WC gives Sc substituting for Zr (4-fold site) in Zr3GeO8 (I-42m) (1 in 6) a M_tot per cell of 0.989 Bohr magnetons and a max. atomic spin moment ms of 0.111 Bohr magnetons.
HSE06@PBE predicts that thortveitite-type In2Si2O7 has a calculated smallest valence-to-conduction band gap at the same k-point of 4.440 eV.
r2SCAN gives monoclinic CdAlGaS4 (No. 5) a mixing enthalpy with respect to I-4 CdGa2S4 and I-4 CdAl2S4 of 0.996 meV atom⁻¹.
PBE gives trigonal InGaP2 (No. 156) an atomic volume of 24 A^3/atom.
PET-OMat-S (machine-learned potential) gives a cubic Au3Cu(111) slab (No. 221) (d_slab = 9.2 Å) a surface energy of 0.8 J/m².
PBEsol predicts that a neutral Fe vacancy (site 2 of 2) in Fe2Pt3Ni3 (Pmm2) (32-atom cell) has a DOS near EF (about ±0.4 eV) of 0.900 states/eV per atom, a spin polarization around the Fermi energy of -38.57 %, a M_tot per cell of 34.34 Bohr magnetons and a max. atomic spin moment ms of 3.031 Bohr magnetons.
PBE predicts that a Ti-for-Y substitution (site 1 of 2) in triclinic Y2InGaAl2N6 (No. 1) (with 25% titanium) has a lattice parameter a of 5.316 angstrom, a b of 5.950 angstrom, a unit-cell parameter c of 5.965 angstrom, a ⟨d⟩ from the doped site to its 4 NNs of 1.959 angstrom and a relative change in volume per atom of -2.254 %.
PBE gives a lonsdaleite Ge(10-11) slab (d_slab = 10.9 Å, hydrogen termination) an ionisation energy of 4.4 eV.
PBEsol gives a trigonal MnZnSe2(11-20) slab (No. 156) (d_slab = 6.1 Å) a max. atomic spin moment ms of 4.190 Bohr magnetons.
r2SCAN gives hexagonal WSn2 (No. 180) an atomic volume of 19 A^3/atom.
HSE06@PBE gives a rock-salt SrS(001) slab (d_slab = 14.9 Å) an electron affinity of 1.8 eV.
MACE-MPA-0 (machine-learned potential) gives cubic MgCr2Se4 (No. 227) an atomic volume of 22 A^3/atom.
B3LYP predicts that Ag2BrCl (P4/mmm) (remark: doubtful: it includes the strain energy of another functional's geometry) has a mixing enthalpy with respect to Fm-3m AgCl and Fm-3m AgBr of 4.410 meV atom⁻¹.
PBE+D3(BJ) predicts that a neutral H vacancy (site 1 of 2) in Mg3H4O5 (P-3m1) (48-atom cell) has a calculated largest gap near EF of 3.965 eV and a calculated ε(lowest unoccupied) − ε(highest occupied) of 0.000 eV.
PBEsol gives monoclinic InBN2 (No. 8) an atomic volume of 12 A^3/atom.
PBEsol predicts that zinc-blende AlP (F-43m) has a GH of 45.83 GPa, a Young's modulus E in the Hill approximation of 117.0 GPa, an elastic modulus C11 of 128.2 GPa, an elastic modulus C12 of 66.43 GPa, an elastic modulus C44 of 59.72 GPa and a Poisson's ratio (Voigt–Reuss–Hill average) of 0.276.
PBEsol gives Fe substituting for Si in Mg2GeSiN4 (P21) (1 in 4) (remark: doubtful) a substitutional energy of 5.0 eV.
MS2 gives a freestanding sheet of trigonal HfSSe (No. 156) (5 ML) (remark: doubtful: it includes the strain energy of another functional's geometry) an energy of cleavage of 0.0 J/m².
LAK gives tetragonal Sn2GeSi (No. 115) a GH of 39.61 GPa, a Young's modulus E in the Hill approximation of 95.51 GPa, an elastic modulus C11 of 112.5 GPa and an elastic modulus C12 of 14.77 GPa.
r2SCAN+D3(BJ) predicts that Ga2AlN3 (Cm) has a calculated band-gap energy of 3.1 eV. Measurements on Ga2AlN3 (alloy, P63mc) find a band gap of 4.09 eV (film, photoluminescence peak).
LDA gives the neutral Ge vacancy in trigonal GeSi3 (No. 156) (36-atom host supercell) (remark: doubtful) a M_tot per cell of 0.499 Bohr magnetons and a max. atomic spin moment ms of 0.250 Bohr magnetons.
revPBE gives orthorhombic TaWO4 (No. 65) a formation energy per atom of -2.0 eV/atom.
LDA predicts that an elpasolite Cs2KScCl6(110) slab (d_slab = 15.7 Å) (remark: doubtful: it includes the strain energy of another functional's geometry) has a surface energy of 0.2 J/m².
PBEsol gives B substituting for C (site 3 of 4) in Ge3C2 (Cm) (12.5% B) a DOS near EF (about ±0.4 eV) of 0.173 states/eV per atom.